CoO [P42/mmc]
functional: PET-OMat-S (machine-learned potential)
mean atomic volume: 11.9 Å3/atom
measured: CoO (Fm-3m): volume = 9.68 Å³/atom (diffraction)

monoclinic Ta3SbSe10 [Pm, no. 6]
functional: GGA-PBE
mean atomic volume: 31.6 Å3/atom

GaAlN2 [C2/m]
functional: PET-MAD-S 1.6 (machine-learned potential)
mean atomic volume: 8.8 Å3/atom

cubic Hf4C3N [Pm-3m, no. 221]
functional: GGA-PBEsol
mean atomic volume: 12.0 Å3/atom

LuYAl2O6 [R32]
functional: MACE-MPA-0 (machine-learned potential)
mean atomic volume: 10.2 Å3/atom

Ru [Fm-3m]
functional: PBE+rVV10L
mean atomic volume: 13.7 Å3/atom
measured: Ru (P63/mmc): volume = 13.55 Å³/atom (diffraction)

HfTiFe2H2 [Amm2], +1.6% biaxial strain in the (001) plane
functional: PET-OMat-S (machine-learned potential)
mean atomic volume: 10.5 Å3/atom

cubic antimony [Pm-3m, no. 221], external pressure of 8 GPa
functional: PBE+D3(BJ)
mean atomic volume: 25.9 Å3/atom
measured: Sb (Pm-3m) at ambient pressure: volume = 31.55 Å³/atom (diffraction)

tetragonal Na2CaNI [P4/mmm, no. 123], -1.5% uniaxial strain parallel to [100]
functional: GGA-PBE
mean atomic volume: 23.1 Å3/atom

trigonal HfVSiO6 [P3m1, no. 156], external pressure of 10 GPa
functional: CHGNet 0.3.0 (machine-learned potential)
mean atomic volume: 9.1 Å3/atom

triclinic LiBiV4O12 [P-1, no. 2]
functional: GGA-PBEsol
mean atomic volume: 11.8 Å3/atom

RbZr2PCl6 [P4/mmm]
functional: GGA-PBEsol
mean atomic volume: 24.7 Å3/atom

cubic PrAu2Cd [Fm-3m, no. 225]
functional: GGA-PBEsol
remark: not the ground state
mean atomic volume: 21.3 Å3/atom

trigonal AuIn [P3m1, no. 156]
functional: PET-MAD-S 1.6 (machine-learned potential)
mean atomic volume: 23.1 Å3/atom

NaPSeTe [P3m1]
functional: GGA-PBEsol
mean atomic volume: 30.9 Å3/atom

trigonal magnesium germanium nitride [P3m1, no. 156]
functional: LDA
mean atomic volume: 11.7 Å3/atom